rock-salt BaO [Fm-3m]
functional: LDA
elastic stiffness c44: 34.36 GPa
ν (Hill average): 0.296
vL (polycrystal): 4.736 km/s
polycrystalline shear wave velocity: 2.549 km/s
Debye temperature from elastic wave velocities: 310.4 K
experimental value: C44 34 GPa (NaCl structure), Poisson's ratio 0.297 (rock salt, 298 K, adiabatic, Hill average of single-crystal constants, ultrasonic pulse), longitudinal speed of sound 4.528 km/s (rock salt, 296 K, adiabatic, Hill average of single-crystal constants, ultrasonic pulse), transverse speed of sound 2.43 km/s (rock salt, polycrystal), Debye temperature 290.9 K (rock salt, 298 K, from elastic constants, Hill average of single-crystal elastic constants, ultrasonic pulse)

Hf2ZrC2N [I4mm]
functional: PET-OMAD-S (machine-learned potential)
elastic stiffness c44: 133.7 GPa
ν (Hill average): 0.217
vL (polycrystal): 6.377 km/s
polycrystalline shear wave velocity: 3.836 km/s
Debye temperature from elastic wave velocities: 550.2 K

TiSiSe [#129]
functional: PBEsol
elastic stiffness c44: 97.57 GPa
ν (Hill average): 0.204
vL (polycrystal): 6.753 km/s
polycrystalline shear wave velocity: 4.117 km/s
Debye temperature from elastic wave velocities: 540.3 K

scandium aluminum nitride (ScAl2N3) [#156]
functional: PET-OMAD-S (machine-learned potential)
elastic stiffness c44: 48.95 GPa
ν (Hill average): 0.311
vL (polycrystal): 9.013 km/s
polycrystalline shear wave velocity: 4.723 km/s
Debye temperature from elastic wave velocities: 693.0 K

Ir2CuAl intermetallic [#156]
functional: PET-OMat-S (machine-learned potential)
elastic stiffness c44: 74.51 GPa
ν (Hill average): 0.292
vL (polycrystal): 4.906 km/s
polycrystalline shear wave velocity: 2.657 km/s
Debye temperature from elastic wave velocities: 366.8 K

TiAgAl2 [I-4m2]
functional: EAM (force field)
elastic stiffness c44: 29.19 GPa
ν (Hill average): 0.385
vL (polycrystal): 4.652 km/s
polycrystalline shear wave velocity: 2.011 km/s
Debye temperature from elastic wave velocities: 261.4 K

magnesium germanium nitride [#160], +2.4% biaxial strain in the (0001) plane
functional: PBEsol
elastic stiffness c44: 56.64 GPa
total energy per atom referenced to zero strain: 12.97 meV atom⁻¹
average in-plane stress (tensile positive): 7.138 GPa
ν (Hill average): 0.262
vL (polycrystal): 7.002 km/s
polycrystalline shear wave velocity: 3.976 km/s

NaZnGe [P4/nmm]
functional: PBEsol
elastic stiffness c44: 22.55 GPa
unscreened plasma energy averaged over polarisation directions: 4.965 eV
ab-plane unscreened plasma frequency: 5.806 eV
ħω_p,c: 2.554 eV
(ρλ)_avg over directions: 16.81 10⁻¹⁶ Ω m²
in-plane ρ0 × λ (⊥ c): 12.70 10⁻¹⁶ Ω m²

Pd2CuIn intermetallic [#156]
functional: PET-OMat-S (machine-learned potential)
elastic stiffness c44: 41.52 GPa
ν (Hill average): 0.379
vL (polycrystal): 3.874 km/s
polycrystalline shear wave velocity: 1.711 km/s
Debye temperature from elastic wave velocities: 226.2 K

CsCl-type CaTl
functional: PBE
elastic stiffness c44: 25.36 GPa
ν (Hill average): 0.254
vL (polycrystal): 2.851 km/s
polycrystalline shear wave velocity: 1.637 km/s
Debye temperature from elastic wave velocities: 174.3 K

ordered AlP0.5As0.5 [#122]
functional: PET-OMAD-S (machine-learned potential)
elastic stiffness c44: 51.28 GPa
ν (Hill average): 0.281
Vickers hardness (empirical model): 5.872 GPa
vL (polycrystal): 6.449 km/s
polycrystalline shear wave velocity: 3.559 km/s
Debye temperature from elastic wave velocities: 423.9 K

zircon-type ZrSiO4
functional: PET-OMAD-S (machine-learned potential)
elastic stiffness c44: 101.4 GPa
frequency of the highest optical mode at Γ in the computed cell: 985.5 cm-1
ν (Hill average): 0.297
vL (polycrystal): 8.603 km/s
polycrystalline shear wave velocity: 4.622 km/s
Debye temperature from elastic wave velocities: 692.9 K
experimental value: C44 113.5 GPa (zircon, 293 K, resonant ultrasound spectroscopy), Poisson's ratio 0.25 (zircon, 298 K), longitudinal speed of sound 8.935 km/s (zircon, single crystal, 298 K, Hill average from single-crystal elastic constants, ultrasonic pulse), transverse speed of sound 4.828 km/s (zircon, single crystal, 298 K, Hill average from single-crystal elastic constants, ultrasonic pulse), Debye temperature 725 K (zircon, from elastic constants set iii)

L10 AuCu [#123], at 9 GPa
functional: PET-OMAD-S (machine-learned potential)
elastic stiffness c44: 86.36 GPa
ν (Hill average): 0.383
vL (polycrystal): 4.122 km/s
polycrystalline shear wave velocity: 1.795 km/s
Debye temperature from elastic wave velocities: 253.6 K

zirconium ruthenium platinum silicide (ZrRuPtSi2) [#119]
functional: PET-OMat-S (machine-learned potential)
elastic stiffness c44: 69.17 GPa
ν (Hill average): 0.302
vL (polycrystal): 5.679 km/s
polycrystalline shear wave velocity: 3.027 km/s
Debye temperature from elastic wave velocities: 400.9 K

wurtzite ZnS [P63mc]
functional: PET-OMAD-S (machine-learned potential)
elastic stiffness c44: 29.50 GPa
ν (Hill average): 0.299
vL (polycrystal): 5.387 km/s
polycrystalline shear wave velocity: 2.886 km/s
Debye temperature from elastic wave velocities: 358.2 K
experimental value: C44 28.6 GPa, Poisson's ratio 0.31 (single crystal); ZnS (F-43m): transverse speed of sound 2.776 km/s (295 K, Voigt-Reuss-Hill average of measured elastic constants); ZnS (phase not stated): longitudinal speed of sound 5.47 km/s, Debye temperature 315 K (calorimetric, low-temperature limit)

CdZn2S2Se [#119]
functional: PET-OMat-S (machine-learned potential)
elastic stiffness c44: 35.39 GPa
ν (Hill average): 0.307
vL (polycrystal): 4.489 km/s
polycrystalline shear wave velocity: 2.368 km/s
Debye temperature from elastic wave velocities: 276.2 K

hafnium nickel germanide (HfNiGe) [#216]
functional: r²SCAN
elastic stiffness c44: 96.30 GPa
ν (Hill average): 0.255
vL (polycrystal): 5.212 km/s
polycrystalline shear wave velocity: 2.989 km/s
Debye temperature from elastic wave velocities: 388.8 K

Zr2HfCN2 [#164]
functional: SevenNet-0 (machine-learned potential)
elastic stiffness c44: 118.9 GPa
ν (Hill average): 0.304
vL (polycrystal): 6.621 km/s
polycrystalline shear wave velocity: 3.516 km/s
Debye temperature from elastic wave velocities: 505.5 K

NiCuRu [P3m1]
functional: PET-OMat-S (machine-learned potential)
elastic stiffness c44: 76.63 GPa
ν (Hill average): 0.299
vL (polycrystal): 5.659 km/s
polycrystalline shear wave velocity: 3.031 km/s
Debye temperature from elastic wave velocities: 436.1 K

LiBPbO4 [#82]
functional: PET-OMat-S (machine-learned potential)
elastic stiffness c44: 39.62 GPa
ν (Hill average): 0.293
vL (polycrystal): 4.532 km/s
polycrystalline shear wave velocity: 2.451 km/s
Debye temperature from elastic wave velocities: 354.0 K

cubic lutetium dihydride
functional: PBE
elastic stiffness c44: 78.04 GPa
ν (Hill average): 0.231
vL (polycrystal): 4.356 km/s
polycrystalline shear wave velocity: 2.576 km/s
Debye temperature from elastic wave velocities: 388.1 K
experimental value: Debye temperature 361 K

nickeline (nickel arsenide) [#194], at 8 GPa
functional: PET-OMAD-S (machine-learned potential)
elastic stiffness c44: 69.25 GPa
ν (Hill average): 0.375
vL (polycrystal): 5.421 km/s
polycrystalline shear wave velocity: 2.427 km/s
Debye temperature from elastic wave velocities: 344.2 K

tetragonal barium molybdate
functional: PBEsol
elastic stiffness c44: 27.90 GPa
ν (Hill average): 0.325
vL (polycrystal): 4.390 km/s
polycrystalline shear wave velocity: 2.237 km/s
Debye temperature from elastic wave velocities: 294.1 K
experimental value: Debye temperature 295 K (calorimetric, relaxation calorimetry at very low temperatures)

B2NP [#156]
functional: PET-OMAD-S (machine-learned potential)
elastic stiffness c44: 156.3 GPa
ν (Hill average): 0.199
Vickers hardness (empirical model): 24.30 GPa
vL (polycrystal): 11.59 km/s
polycrystalline shear wave velocity: 7.104 km/s
Debye temperature from elastic wave velocities: 1136 K

TaRuN [P4/nmm]
functional: PET-OMat-S (machine-learned potential)
elastic stiffness c44: 136.6 GPa
ν (Hill average): 0.262
vL (polycrystal): 6.097 km/s
polycrystalline shear wave velocity: 3.462 km/s
Debye temperature from elastic wave velocities: 498.1 K

RhRu3 [P-6m2]
functional: MACE-MPA-0 (machine-learned potential)
elastic stiffness c44: 161.2 GPa
ν (Hill average): 0.261
vL (polycrystal): 6.992 km/s
polycrystalline shear wave velocity: 3.979 km/s
Debye temperature from elastic wave velocities: 547.5 K

rock-salt hafnium monoboride
functional: PBE
elastic stiffness c44: 55.65 GPa
ν (Hill average): 0.282
vL (polycrystal): 5.112 km/s
polycrystalline shear wave velocity: 2.817 km/s
Debye temperature from elastic wave velocities: 386.6 K

NiCuAl intermetallic [#156]
functional: EAM (force field)
remark: doubtful: it relaxed to a cell whose proportions differ from the given one's by over 8%
elastic stiffness c44: 20.82 GPa
ν (Hill average): 0.336
vL (polycrystal): 3.980 km/s
polycrystalline shear wave velocity: 1.977 km/s
Debye temperature from elastic wave velocities: 280.2 K

TiMoC [I-4m2]
functional: PET-OMAD-S (machine-learned potential)
elastic stiffness c44: 75.10 GPa
ν (Hill average): 0.304
vL (polycrystal): 6.492 km/s
polycrystalline shear wave velocity: 3.445 km/s
Debye temperature from elastic wave velocities: 493.0 K

beryllium hafnium silicide (BeHfSi) [#194]
functional: PET-OMAD-S (machine-learned potential)
elastic stiffness c44: 134.2 GPa
ν (Hill average): 0.168
vL (polycrystal): 5.982 km/s
polycrystalline shear wave velocity: 3.779 km/s
Debye temperature from elastic wave velocities: 515.7 K

tantalum molybdenum nitride (TaMoN2) [#194]
functional: PET-OMat-S (machine-learned potential)
elastic stiffness c44: 258.6 GPa
ν (Hill average): 0.224
vL (polycrystal): 7.495 km/s
polycrystalline shear wave velocity: 4.468 km/s
Debye temperature from elastic wave velocities: 672.5 K

zirconium iridium silicide (ZrIrSi3) [#107]
functional: PET-OMAD-S (machine-learned potential)
elastic stiffness c44: 38.24 GPa
ν (Hill average): 0.379
vL (polycrystal): 5.277 km/s
polycrystalline shear wave velocity: 2.333 km/s
Debye temperature from elastic wave velocities: 312.4 K